Compound & Symmetry & System & Functional & Theoretical band gap [eV] & experiment \\
\hline
zinc blende PbSe & - & - & GW (G₀W₀@PBE) & 1.07 & PbSe (NaCl type, Fm-3m): band gap 0.26 eV (at L) \\
Sc2Se3 & Pnma & +2% equibiaxial strain in (100), other strain components zero & PBE0 & 1.84 & unstrained Sc2Se3 (Fddd): band gap 2.13 eV \\
In3GaTe4 & P3m1 & (0001) in-plane biaxial strain of -3% & PBE+D3 & 0.56 & - \\
SnSi3Ge4 & I-42m & - & r2SCAN & 0.69 & - \\
TiTaRu2 & P4/mmm & uniaxial [001] strain of +1% & SCAN & 0.00 & - \\
SnSi3O8 & P1 & - & r2SCAN & 4.38 & - \\
KCl & - & under 8 GPa pressure & GW (G₀W₀@PBE) & 8.88 & KCl (Fm-3m) at ambient pressure: band gap 8.7 eV \\
Cu3AsSe2S2 & Cmm2 & - & PBEsol & 0.00 & - \\
Bi5SbSe6 & P3m1 & +6.75% shear deformation between [1-100] and [0001] & PBE+D3 & 0.00 & - \\
anatase TiO2 & I41/amd & started as C2/c & GW (G₀W₀@PBE) & 3.59 & band gap 3.2 eV (anatase, bulk) \\
Co2CO & P-6m2 & - & HSE06 & 0.00 & - \\
Zn2BVAs4 & I-4 & - & LDA & 0.00 & - \\